First-principles data

formula; space group; case; functional; remark; result; lab value
Ca3MgS4; Cmmm, #65; -; hybrid DFT (HSE06); -; "lattice parameter along the a axis 7.891 Å; cell length b 11.17 Å; cell parameter along the c axis 3.947 Å; ρ_calc 2.604 g cm⁻³; nearest-neighbor distance averaged over all atoms 2.753 Å"; -
ScAl4N5; Immm, #71; (001) plane strained biaxially by -3.6%; DFT (r2SCAN); -; "lattice parameter along the a axis 2.807 Å; cell length b 4.049 Å; cell parameter along the c axis 14.81 Å; ρ_calc 4.398 g cm⁻³; nearest-neighbor distance averaged over all atoms 1.986 Å; min. Al–1NN distance 1.961 Å"; -
Mn2C; Pnnm; +0.8% uniaxial strain along [010]; DFT (PBEsol); -; "lattice parameter along the a axis 4.336 Å; cell length b 4.649 Å; cell parameter along the c axis 2.787 Å; ρ_calc 7.206 g cm⁻³; nearest-neighbor distance averaged over all atoms 1.914 Å; min. C–1NN distance 1.914 Å"; -
InGa3As2Sb2; Pmm2, #25; -; DFT (r2SCAN); -; "lattice parameter along the a axis 4.255 Å; cell length b 8.489 Å; cell parameter along the c axis 6.024 Å; ρ_calc 5.475 g cm⁻³; nearest-neighbor distance averaged over all atoms 2.558 Å"; -
FePd4Ni4; I4/mmm, #139; (110) plane strained biaxially by +3%; DFT (r2SCAN); -; "lattice parameter along the a axis 7.952 Å; cell parameter along the c axis 3.742 Å; ρ_calc 10.08 g cm⁻³; nearest-neighbor distance averaged over all atoms 2.553 Å; min. Ni–1NN distance 2.480 Å; longest Ni–neighbour distance in the first coordination sphere 2.736 Å"; -
TiNb2Ge; Cmcm, #63; -; DFT (r2SCAN); -; "lattice parameter along the a axis 6.032 Å; cell length b 9.426 Å; cell parameter along the c axis 4.695 Å; ρ_calc 7.622 g cm⁻³; nearest-neighbor distance averaged over all atoms 2.732 Å"; -
YReNi4; F-43m, #216; -; DFT (r2SCAN); -; "lattice parameter along the a axis 6.870 Å; ρ_calc 10.44 g cm⁻³; nearest-neighbor distance averaged over all atoms 2.559 Å"; -
U2Co3Si; P6_3/mmc, #194; (0001) plane strained biaxially by +1.2%; DFT (PBEsol); -; "lattice parameter along the a axis 5.098 Å; cell parameter along the c axis 7.370 Å; ρ_calc 13.63 g cm⁻³; nearest-neighbor distance averaged over all atoms 2.458 Å; min. Co–1NN distance 2.362 Å; longest Co–neighbour distance in the first coordination sphere 2.873 Å"; unstrained U2Co3Si (MgZn2 type, P63/mmc): a = 5.139, c = 7.585 Å
powellite (CaMoO4); -; -; hybrid DFT (HSE06); -; "lattice parameter along the a axis 5.247 Å; cell parameter along the c axis 11.46 Å; ρ_calc 4.210 g cm⁻³; nearest-neighbor distance averaged over all atoms 1.881 Å; min. Ca–1NN distance 2.462 Å; longest Ca–neighbour distance in the first coordination sphere 2.491 Å"; a = 5.23, c = 11.44 Å, density 4.23 g/cm³ (powellite, specific gravity of mineral)
C14H18Br2N2Pd; P-1, #2; pressure: 2 GPa; r2SCAN+D3(BJ); -; "lattice parameter along the a axis 6.961 Å; cell length b 7.599 Å; cell parameter along the c axis 7.793 Å; ρ_calc 2.407 g cm⁻³; nearest-neighbor distance averaged over all atoms 1.228 Å; min. C–1NN distance 1.080 Å"; C14H18Br2N2Pd (P-1): a = 7.746, b = 7.879, c = 7.913 Å (single crystal, 100 K, single-crystal X-ray diffraction, on the paper's own axes)
Ca3W2N6; I4/mmm; -; DFT (r2SCAN); -; "lattice parameter along the a axis 3.893 Å; cell parameter along the c axis 19.73 Å; ρ_calc 6.351 g cm⁻³; nearest-neighbor distance averaged over all atoms 2.051 Å"; -
IrCo4; C2/m, #12; uniaxial [100] strain of -2.4%; DFT (PBEsol); -; "lattice parameter along the a axis 8.121 Å; cell length b 2.557 Å; cell parameter along the c axis 6.108 Å; ρ_calc 12.89 g cm⁻³; nearest-neighbor distance averaged over all atoms 2.436 Å; min. Co–1NN distance 2.424 Å"; -
Ti2Cu3Ag3; Pmm2, #25; (001) plane strained biaxially by +1.2%; DFT (r2SCAN); -; "lattice parameter along the a axis 4.533 Å; cell length b 5.771 Å; cell parameter along the c axis 4.613 Å; ρ_calc 8.394 g cm⁻³; nearest-neighbor distance averaged over all atoms 2.670 Å; min. Ti–1NN distance 2.681 Å"; -
Au5Zn; P-62m, #189; uniaxial [0001] strain of -1.5%; DFT (r2SCAN); -; "lattice parameter along the a axis 5.017 Å; cell parameter along the c axis 4.683 Å; ρ_calc 17.09 g cm⁻³; nearest-neighbor distance averaged over all atoms 2.853 Å; min. Au–1NN distance 2.828 Å; longest Au–neighbour distance in the first coordination sphere 2.931 Å"; -
K4Na2SbBi; P-6m2; -; hybrid DFT (HSE06); -; "lattice parameter along the a axis 5.675 Å; cell parameter along the c axis 11.12 Å; ρ_calc 2.853 g cm⁻³; nearest-neighbor distance averaged over all atoms 3.464 Å; min. Na–1NN distance 3.277 Å; longest Na–neighbour distance in the first coordination sphere 3.277 Å"; -
C14H12N2O4; P-1; -1.6% biaxial strain in the (001) plane; HSE06+D3; -; "lattice parameter along the a axis 3.782 Å; cell length b 8.709 Å; cell parameter along the c axis 9.897 Å; ρ_calc 1.505 g cm⁻³; nearest-neighbor distance averaged over all atoms 1.131 Å; min. O–1NN distance 1.056 Å"; C14H12N2O4 (P-1): a = 3.875, b = 8.906, c = 10.016 Å (on the paper's own axes)
Ni8Al2P; Immm, #71; uniaxial [100] strain of +2.4%; DFT (r2SCAN); -; "lattice parameter along the a axis 4.096 Å; cell length b 5.057 Å; cell parameter along the c axis 12.04 Å; ρ_calc 7.384 g cm⁻³; nearest-neighbor distance averaged over all atoms 2.297 Å; min. P–1NN distance 2.116 Å"; -
Al3GeN; Pm-3m, #221; pressure: 12 GPa; DFT (r2SCAN); -; "lattice parameter along the a axis 3.972 Å; ρ_calc 4.442 g cm⁻³; nearest-neighbor distance averaged over all atoms 2.150 Å; average nearest-neighbor distance at the 2-coordinate Al site 1.986 Å"; -
CuAuBi2Te6; Cm, #8; -; hybrid DFT (HSE06); -; "lattice parameter along the a axis 19.91 Å; cell length b 4.517 Å; cell parameter along the c axis 7.439 Å; ρ_calc 7.168 g cm⁻³; nearest-neighbor distance averaged over all atoms 2.750 Å; angle between the a and c axes of the conventional cell 90.04 °"; -
Pu; I4/mmm, #139; -; DFT (PBEsol); doubtful; "lattice parameter along the a axis 2.833 Å; nearest-neighbor distance averaged over all atoms 2.833 Å"; -
La2FeCoO6; R-3; -1.5% uniaxial strain along [0001]; DFT (r2SCAN); -; "lattice parameter along the a axis 5.514 Å; cell parameter along the c axis 12.99 Å; ρ_calc 7.118 g cm⁻³; nearest-neighbor distance averaged over all atoms 2.031 Å; min. La–1NN distance 2.437 Å; longest La–neighbour distance in the first coordination sphere 2.726 Å"; -
C6H11NO5; P1; at 1 GPa; HSE06+D3; -; "lattice parameter along the a axis 5.326 Å; cell length b 5.719 Å; cell parameter along the c axis 6.395 Å; ρ_calc 1.673 g cm⁻³; nearest-neighbor distance averaged over all atoms 1.078 Å; min. N–1NN distance 1.038 Å"; -
MgRuIrSn; F-43m; -; DFT (r2SCAN); -; "lattice parameter along the a axis 6.292 Å; ρ_calc 11.64 g cm⁻³; nearest-neighbor distance averaged over all atoms 2.724 Å"; -
BaMgYTaO6; F-43m, #216; -; hybrid DFT (HSE06); -; "lattice parameter along the a axis 7.965 Å; ρ_calc 6.935 g cm⁻³; nearest-neighbor distance averaged over all atoms 2.140 Å"; -
MoIr2Co; Ama2; +2% uniaxial strain along [100]; DFT (r2SCAN); -; "lattice parameter along the a axis 4.420 Å; cell length b 9.384 Å; cell parameter along the c axis 5.348 Å; ρ_calc 16.15 g cm⁻³; nearest-neighbor distance averaged over all atoms 2.627 Å; min. Mo–1NN distance 2.598 Å"; -
C4H10N4O2; P-1, #2; pressure: 1 GPa; HSE06+D3; -; "lattice parameter along the a axis 4.989 Å; ρ_calc 1.558 g cm⁻³; nearest-neighbor distance averaged over all atoms 1.086 Å; min. N–1NN distance 1.007 Å; longest N–neighbour distance in the first coordination sphere 1.020 Å; ΔV/V_0 -6.218 %"; C4H10N4O2 (P-1): a = 5.112, b = 7.944, c = 9.247 Å (295 K, X-ray diffraction, on the paper's own axes)
PtIrGeSi; Pm, #6; (010) plane strained biaxially by -0.75%; DFT (r2SCAN); -; "lattice parameter along the a axis 5.493 Å; cell length b 3.631 Å; cell parameter along the c axis 6.088 Å; ρ_calc 13.35 g cm⁻³; nearest-neighbor distance averaged over all atoms 2.434 Å; min. Pt–1NN distance 2.423 Å"; -
AsTe2; C2/m, #12; uniaxial [100] strain of -1%; rev-vdW-DF2; -; "lattice parameter along the a axis 17.34 Å; cell length b 4.150 Å; cell parameter along the c axis 12.89 Å; ρ_calc 5.969 g cm⁻³; nearest-neighbor distance averaged over all atoms 2.717 Å; min. Te–1NN distance 2.668 Å"; -
BaZnSb2; P4/nmm; +2.4% biaxial strain in the (001) plane; DFT (r2SCAN); -; "lattice parameter along the a axis 4.577 Å; cell parameter along the c axis 11.92 Å; ρ_calc 5.933 g cm⁻³; nearest-neighbor distance averaged over all atoms 3.095 Å; min. Ba–1NN distance 3.595 Å; longest Ba–neighbour distance in the first coordination sphere 3.879 Å"; unstrained BaZnSb2 (SrZnBi2 type, I4/mmm): density 6.12 g/cm³ (single crystal, X-ray density, X-ray diffraction)
Si2Ge3; R3m, #160; pressure: 1.5 GPa; hybrid DFT (HSE06); -; "lattice parameter along the a axis 3.918 Å; cell parameter along the c axis 47.92 Å; ρ_calc 4.285 g cm⁻³; nearest-neighbor distance averaged over all atoms 2.384 Å; min. Ge–1NN distance 2.388 Å; longest Ge–neighbour distance in the first coordination sphere 2.444 Å"; -
Sn2Ge5Se3Te4; Cm, #8; (100) plane strained biaxially by +3%; DFT (r2SCAN); -; "lattice parameter along the a axis 42.18 Å; cell length b 4.268 Å; cell parameter along the c axis 4.669 Å; ρ_calc 5.326 g cm⁻³; nearest-neighbor distance averaged over all atoms 2.725 Å; min. Ge–1NN distance 2.579 Å"; -
Ti3RuCoCu; I4/mmm, #139; (001) plane strained biaxially by -0.75%; DFT (r2SCAN); -; "lattice parameter along the a axis 4.267 Å; cell parameter along the c axis 18.48 Å; ρ_calc 7.249 g cm⁻³; nearest-neighbor distance averaged over all atoms 2.618 Å; min. Cu–1NN distance 2.649 Å; longest Cu–neighbour distance in the first coordination sphere 3.087 Å"; -